Calculated properties

When MnCoRhAl (F-43m) is calculated with DFT-r2SCAN, the normalized volume derivative of the magnetic moment, (V/M)(dM/dV) is 0.74 and the bulk modulus under hydrostatic loading is 167 GPa.
We ran DFT-r2SCAN on MnPd5Al (P4/mmm) and found that its normalized volume derivative of the magnetic moment, (V/M)(dM/dV) is 0.24 and its bulk modulus under hydrostatic loading is 148 GPa.
When CrNi6Al (P4/mmm) is calculated with DFT-r2SCAN, the normalized volume derivative of the magnetic moment, (V/M)(dM/dV) is 2.68 and the bulk modulus under hydrostatic loading is 199 GPa.
When MnCoPt2 (P4/mmm) is calculated with DFT-r2SCAN, the normalized volume derivative of the magnetic moment, (V/M)(dM/dV) is 0.54 and the bulk modulus under hydrostatic loading is 190 GPa.
We ran DFT-r2SCAN on Sc6RuGa2 (P-62m) and found that its normalized volume derivative of the magnetic moment, (V/M)(dM/dV) is 0.81 and its bulk modulus under hydrostatic loading is 79.9 GPa.
We ran DFT-r2SCAN on SrMn2C2 (I4/mmm) and found that its normalized volume derivative of the magnetic moment, (V/M)(dM/dV) is 0.49 and its bulk modulus under hydrostatic loading is 118 GPa.
We ran DFT-r2SCAN on Y4Co4In (C2/m) and found that its normalized volume derivative of the magnetic moment, (V/M)(dM/dV) is 1.87 and its bulk modulus under hydrostatic loading is 73.5 GPa.
We ran DFT-r2SCAN on ScZr2Si2 (P4/mbm) and found that its normalized volume derivative of the magnetic moment, (V/M)(dM/dV) is 0.87 and its bulk modulus under hydrostatic loading is 125 GPa.
When ErFe2Ge2 (I4/mmm) is calculated with DFT-r2SCAN (remark: 4f moments left out), the normalized volume derivative of the magnetic moment, (V/M)(dM/dV) is 0.56 and the bulk modulus under hydrostatic loading is 119 GPa.
When VNi6Pt (P-6m2) is calculated with DFT-r2SCAN, the normalized volume derivative of the magnetic moment, (V/M)(dM/dV) is 7.77 and the bulk modulus under hydrostatic loading is 216 GPa.
When Ti2FeCo (Fm-3m) is calculated with DFT-r2SCAN, the normalized volume derivative of the magnetic moment, (V/M)(dM/dV) is 3.11 and the bulk modulus under hydrostatic loading is 149 GPa.
We ran DFT-r2SCAN on Ta3NbFe8 (R3m) and found that its normalized volume derivative of the magnetic moment, (V/M)(dM/dV) is 1.26 and its bulk modulus under hydrostatic loading is 193 GPa.
When La2Cu3 (Cmcm) is calculated with DFT-r2SCAN, the normalized volume derivative of the magnetic moment, (V/M)(dM/dV) is 1.10 and the bulk modulus under hydrostatic loading is 55.1 GPa.
We ran DFT-r2SCAN on L21 Ni2MnSn and found that its normalized volume derivative of the magnetic moment, (V/M)(dM/dV) is 0.43 and its bulk modulus under hydrostatic loading is 152 GPa.
We ran r2SCAN+U on VO2(A) (P4/ncc) and found that its normalized volume derivative of the magnetic moment, (V/M)(dM/dV) is 0.26 and its bulk modulus under hydrostatic loading is 157 GPa. Experimentally, VO2 (monoclinic M1, P21/c) has a bulk modulus of 194 GPa (single crystal, 300 K, single-crystal XRD equation of state).
When Sc2Fe5GaB2 (P4/mbm) is calculated with DFT-r2SCAN, the normalized volume derivative of the magnetic moment, (V/M)(dM/dV) is 1.59 and the bulk modulus under hydrostatic loading is 139 GPa.